Calculated properties

CrCdSTe (space group P3m1); LAK (remark: doubtful: it includes the strain energy of another functional's geometry); ΔE$_{f}$: -0.37 eV atom⁻¹
TiSnNbTe$_{6}$ (space group No. 8); MACE-MPA-0 (machine-learned potential) (remark: doubtful: it includes the strain energy of another functional's geometry); ΔE$_{f}$: -0.41 eV atom⁻¹
As$_{2}$Sr$_{2}$CaCu$_{2}$O$_{8}$ (space group No. 139); MACE-MPA-0 (machine-learned potential) (remark: doubtful: it includes the strain energy of another functional's geometry); ΔE$_{f}$: -1.64 eV atom⁻¹
AgAlSi$_{2}$N$_{4}$ (space group No. 82); PET-OMAD-S+D3(BJ) (machine-learned potential); ΔE$_{f}$: -0.97 eV atom⁻¹
Sr$_{2}$ZrSnO$_{6}$ (space group No. 25); WC (remark: doubtful: it includes the strain energy of another functional's geometry); ΔE$_{f}$: -2.86 eV atom⁻¹
ZnTe (space group No. 186), initial symmetry P63mc, configuration 2; AM05; ΔE$_{f}$: -0.28 eV atom⁻¹ [measured: ZnTe (F-43m): formation enthalpy = -119 kJ/mol (at 298 K)]
SnSi$_{5}$ (space group No. 12); DFT (r2SCAN) (remark: doubtful: it includes the strain energy of another functional's geometry); ΔE$_{f}$: 0.08 eV atom⁻¹
InGaO$_{3}$ (space group No. 140); DFT-PBE; ΔE$_{f}$: -1.43 eV atom⁻¹
NiCu$_{2}$Sn (space group No. 187); DFT (r2SCAN); ΔE$_{f}$: 0.34 eV atom⁻¹ [measured: NiCu2Sn (alloy, Fm-3m): formation enthalpy = -56.39 kJ/mol (298 K, tin solution drop calorimetry)]
YCrAsS (space group No. 129); PET-OMat-S (machine-learned potential) (remark: doubtful: it relaxed to a cell whose proportions differ from the given one's by over 8%); ΔE$_{f}$: -0.90 eV atom⁻¹
PbAlAsSe (space group No. 123); DFT-PBEsol; ΔE$_{f}$: -0.19 eV atom⁻¹
ScLuAl2O6 (space group I-42m); SevenNet-l3i5 (machine-learned potential); ΔE$_{f}$: -3.17 eV atom⁻¹